Compound	Space group	Case	Method	Remark	Result	experiment
β-InSe	P6_3/mmc	sheet, 3-layer-thick film	rev-vdW-DF2	-	computed band gap 0.75 eV	bulk InSe (P63/mmc): band gap 1.34 eV (12 K, photoluminescence)
W3VS8	Pmm2	neutral W interstitial, 24-atom cell	PBE+D3(BJ)	doubtful: the cells may differ in a second way, such as a distortion that only some of them made, so their differences needn't come from the stated change	largest shift of a host atom 0.942 Å	-
CuCoV	I4mm	(100) surface, t_film = 7.5 Å	PBE	-	density of states within about 0.2 eV of the Fermi level 1.060 states/eV per atom; spin polarisation near the Fermi level -8.26 %; largest spin moment on one atom 1.226 μB	-
BiSbTe3	R3m	sheet, 2-layer-thick film	SCAN	-	ionization potential 4.91 eV	-
LaOBiS2	P4/nmm	-	r2SCAN+D3(BJ)	-	computed band gap 1.10 eV	optical gap 1.0 eV (from a Tauc plot that assumes a direct transition, at an unstated temperature, by diffuse reflectance, on a powder)
TaP4	P4/mmm	(101) surface, t_film = 8.1 Å	PBE	-	work function 4.61 eV	-
CrMo3N4	P-6m2	(11-20) surface, t_film = 5.6 Å	PBE	doubtful	work function 4.22 eV	-
SnGeSSe	Pmc21	sheet, 1 layer	PBE	doubtful: it includes the strain energy of another functional's geometry	formation energy -0.28 eV per atom	-
SiC	P6_3/mmc	-	SCAN	doubtful	density of states within about 0.4 eV of the Fermi level 0.075 states/eV per atom	-
ordered Sc0.5Ga0.5N	Pmn2_1	-	PBEsol	-	lattice constant a 3.336 Å; lattice constant b 5.902 Å; lattice constant c 5.125 Å; density 4.696 g/cm³; mean distance to the nearest neighbour 1.981 Å; shortest distance between two atoms 1.951 Å	-
cubic diamond (C)	-	(111) surface, 16.5 Å film with H-terminated surfaces	HSE06@PBE	-	electron affinity 0.72 eV	-
PtCo	-	(001) film, thickness ≈ 9 Å, indexed as {311} in the underlying cubic cell, Pd substituted for the outermost Pt	PBEsol	-	work function 4.88 eV	-
Sr4Bi3	I-43d	neutral Bi vacancy, 28-atom cell	PBE	doubtful: the average over energy may be far from the value at the Fermi level itself, and can even change the other way	density of states within about 0.4 eV of the Fermi level 0.239 states/eV per atom	-
ordered Sc0.8In0.2N	I4/m	(100) surface, t_film = 7.2 Å	PBE	-	ionization potential 3.89 eV	-
Zn2CdSe3	P3m1	-	HSE06@PBE	-	computed smallest direct gap 1.547 eV	-
NiRuSi4	P4/mmm	Mn on the Ru site, 1/4 substitution	PBE	-	substitution energy 0.62 eV	-
Al4In4Sc3YN12	P3m1	-	PBEsol	-	elastic constant C33 419.8 GPa; elastic constant C44 105.7 GPa; highest zone-centre vibration of the computed cell 676.6 cm⁻¹; energy of mixing from ScInAlN3 and YInAlN3 in the P3m1 structure 8.088 meV/atom; Poisson's ratio (Hill average) 0.262; longitudinal speed of sound in a polycrystal 7.723 km/s	-
In2BPSb2	P3m1	(11-20) surface, t_film = 8.4 Å	PBE+D3(BJ)	-	electron affinity 4.18 eV	-
ordered Hf0.5Zr0.5S2	C2/m	sheet, 2-layer-thick film	r2SCAN+D3(BJ)	-	cleavage energy 0.34 J/m²	-
LiGeSi	R3m	(11-20) surface, t_film = 9.7 Å	PBEsol+D3(BJ)+SOC	-	density of states within about 0.2 eV of the Fermi level 0.297 states/eV per atom	-
ordered In0.75Ga0.25Sb	P-43m	-	PBEsol	doubtful	Poisson's ratio (Hill average) 0.313; Vickers hardness (empirical estimate) 2.880 GPa; longitudinal speed of sound in a polycrystal 3.519 km/s; transverse speed of sound in a polycrystal 1.836 km/s; elastic Debye temperature 190.5 K	-
FeCu4Al5	P4/mmm	(101) surface, 11.5 Å film	PBEsol	doubtful	density of states within about 0.2 eV of the Fermi level 0.409 states/eV per atom	-
VSi2	P3_112	neutral vanadium-on-Si antisite, calculated in a cell of 27 atoms	PBE	-	density of states within about 0.4 eV of the Fermi level 0.492 states/eV per atom	-
SnPb4Se5	C2/m	Au on the Pb site (site 1 of 2), 1/12 substitution	MACE-MPA-0 (machine-learned potential)	-	substitution energy 1.50 eV	-
Li3TlTe3	Pm-3m	Sn substituting for Tl, 1 in 8	r2SCAN+rVV10	doubtful	density of states within about 0.4 eV of the Fermi level 0.322 states/eV per atom	-
Ta2NbN3	P-6	Zr substituting for Ta (3-fold site), 1 in 12	PBEsol	-	substitution energy -0.83 eV	-
Sn2PdAu	P-3m1	-	PBE	-	lattice constant a 4.228 Å; lattice constant c 5.693 Å; density 10.19 g/cm³; mean distance to the nearest neighbour 2.798 Å; shortest distance between two atoms 2.782 Å	-
KSn2AsBr2	P-6m2	neutral Br vacancy, 24-atom cell	r2SCAN	doubtful: the moment doesn't fit the electron count, so bands are partly filled on this k-mesh	net spin moment of the cell 0.555 μB; largest spin moment on one atom 0.061 μB	-
SnSi3GeC5	C222_1	-	MACE-MPA-0 (machine-learned potential)	-	longitudinal speed of sound in a polycrystal 8.378 km/s; transverse speed of sound in a polycrystal 4.883 km/s; elastic Debye temperature 705.5 K	-
LiBeAs	P4/nmm	(100) surface, 11.3 Å film	LDA	-	computed smallest direct gap 1.616 eV	-
GaAlSc2O6	R3	Ca on the Sc site (site 2 of 2), 1/8 substitution	PBEsol	-	net spin moment of the cell 0.999 μB; largest spin moment on one atom 0.085 μB	-
GaAgO2	I-42d	(110) surface, t_film = 3.6 Å	PBEsol	-	mean distance to the nearest neighbour 1.928 Å; distance between the film's outermost nuclei 1.942 Å; shortest distance between two atoms 1.886 Å	-